According to PBEsol, trigonal Al₃P₂As in No. 156 has a calculated energy band gap of 1.2 eV.
At the PBEsol level, rhombohedral InGa₂Al₂Sb₅ (112̄0) in No. 160 (8.8 Å thick film) shows a calculated energy band gap of 0.6 eV.
At the HSE06@PBE level, a 2D sheet of 3R-molybdenum diselenide in No. 160 (1-layer slab) (remark: doubtful: the step to a band edge, which was taken from another method's bands, may not hold here) shows a calculated energy band gap of 2.1 eV. When MoSe2 (3-layer polytype, R3m) is measured, the optical gap is 1.51 eV (nanostructure, 2 layers, photoluminescence).
According to PBE0, TlMgCl3 in P63/mmc has a calculated energy band gap of 6.3 eV.